## Ga4PAs2Sb (space group I-42m, tetragonal)
DFT (PBE) results
volume: 24.6 Å³/atom

## Ag6InSn (space group P4/mmm)
PET-OMAD-S (machine-learned potential) results
volume: 18.0 Å³/atom

## NaInB2C2 (space group P-3m1, trigonal)
PET-OMat-S (machine-learned potential) results
volume: 11.1 Å³/atom

## SnSi4 (space group R3m, rhombohedral), (0001) in-plane biaxial strain of +1.5%
GFN1-xTB (tight binding) results
volume: 24.2 Å³/atom

## Zn5S3SeTe (space group R3m, rhombohedral), (0001) in-plane biaxial strain of -2.4%
DFT (LDA) results
volume: 20.3 Å³/atom

## MgGeSi2O7 (space group C2, monoclinic)
rigid-ion Morse (force field) results
volume: 10.5 Å³/atom

## Ba2SnTiO6 (space group P4/mmm), -0.5% uniaxial strain along [100]
PET-OMat-S (machine-learned potential) results
volume: 13.9 Å³/atom

## CuZr (space group Cmcm), +1.5% biaxial strain in the (100) plane
EAM (force field) results
remark: doubtful: it relaxed to a cell whose proportions differ from the given one's by over 8%
volume: 18.5 Å³/atom

## 3R-MoSe2
GFN1-xTB (tight binding) results
remark: doubtful: it relaxed to a cell whose proportions differ from the given one's by over 8%
volume: 20.2 Å³/atom

## TaPtSi2 (space group Pmn21, orthorhombic)
rVV10 results
volume: 15.2 Å³/atom

## EuYN2 (space group P-6m2, hexagonal), at a pressure of 5 GPa
MACE-MPA-0 (machine-learned potential) results
volume: 17.5 Å³/atom

## Hf3GeO8 (space group Pmmm, orthorhombic)
DFT (PBEsol) results
volume: 10.2 Å³/atom

## Mg6ZnO7 (space group R-3m, rhombohedral)
DFT (PBEsol) results
volume: 9.4 Å³/atom

## Ag2PdO2 (space group Immm, orthorhombic), (001) in-plane biaxial strain of +3.6%
DFT (r2SCAN) results
volume: 14.1 Å³/atom
experiment: unstrained Ag2PdO2 (Immm): volume 13.56 Å³/atom (diffraction)

## MnSnNP (space group P3m1, trigonal), uniaxial strain ∥ [1-100]: -1%
DFT (PBEsol) results
volume: 16.0 Å³/atom

## Zn2SSe (space group P-4m2, tetragonal), (100) in-plane biaxial strain of +1.5%
PET-MAD-S 1.6 (machine-learned potential) results
volume: 21.5 Å³/atom

## Cr12B3As2P4 (space group Pm, monoclinic)
DFT (PBE) results
volume: 11.7 Å³/atom

## SnO2 (space group P3221, trigonal)
DFT (PBE) results
volume: 18.0 Å³/atom
experiment: SnO2 (P42/mnm): volume 11.92 Å³/atom (diffraction)

## Cd2Sc2InGaO8 (space group C2/m, monoclinic), (010) in-plane biaxial strain of -2%
PET-OMat-S (machine-learned potential) results
volume: 13.0 Å³/atom

## AsGaSe2Te (space group R3m, rhombohedral)
PBE+D3(BJ) results
volume: 23.6 Å³/atom

## B2 RuAl (space group Pm-3m, cubic)
DFT (r2SCAN) results
volume: 13.3 Å³/atom
experiment: volume 13.39 Å³/atom (diffraction)

## Ba2ZrSnO6 (space group P4/mmm)
DFT (PBEsol) results
volume: 14.4 Å³/atom

## cubic CdTiO3
DFT (r2SCAN) results
volume: 11.4 Å³/atom
experiment: volume 10.55 Å³/atom (diffraction)

## Cd2Ge2N3I3 (space group R3)
SevenNet-0 (machine-learned potential) results
volume: 26.1 Å³/atom